First-principles data

Ru3 V2 Zn1 in P4/mmm, #123, -2.4% [001] uniaxial strain, lateral dimensions fixed | HSE06 (remark: doubtful: the k-mesh, or the interpolation on it, may be too coarse) | density of states within about 0.2 eV of the Fermi energy: 0.351 states/eV per atom
Co2 Pd1 Pt1 Si2 in P4mm, #99 | r2SCAN | formation enthalpy: -0.47 eV per atom
Ca1 La3 Pd2 Zn4 in C2, #5 | PET-OMAD-S (machine-learned potential) | formation enthalpy: -0.52 eV per atom
Al4 Fe1 Ni3 in P4/mmm, #123 | SOGGA | formation enthalpy: -0.60 eV per atom
ordered Cd0.75Zn0.25O in P-43m, #215 | HSEsol | computed energy band gap: 1.12 eV [experimental value: Cd0.75Zn0.25O (alloy, Fm-3m): optical gap = 2.8 eV]
GdCuO2 in P63/mmc | HSE06 | V/N: 16.1 Å³/atom
Ag1 Cu1 in I41/amd, #141 | LDA | density of states within about 0.2 eV of the Fermi energy: 0.284 states/eV per atom | Fermi velocity averaged over the Fermi surface: 12.08 10⁵ m/s
Cu2InGaSe2S2 in Fmm2 | LDA (remark: doubtful: it includes the strain energy of another functional's geometry) | mixing enthalpy with respect to I-42m Cu2InGaS4 and I-42m Cu2InGaSe4: 6.613 meV atom⁻¹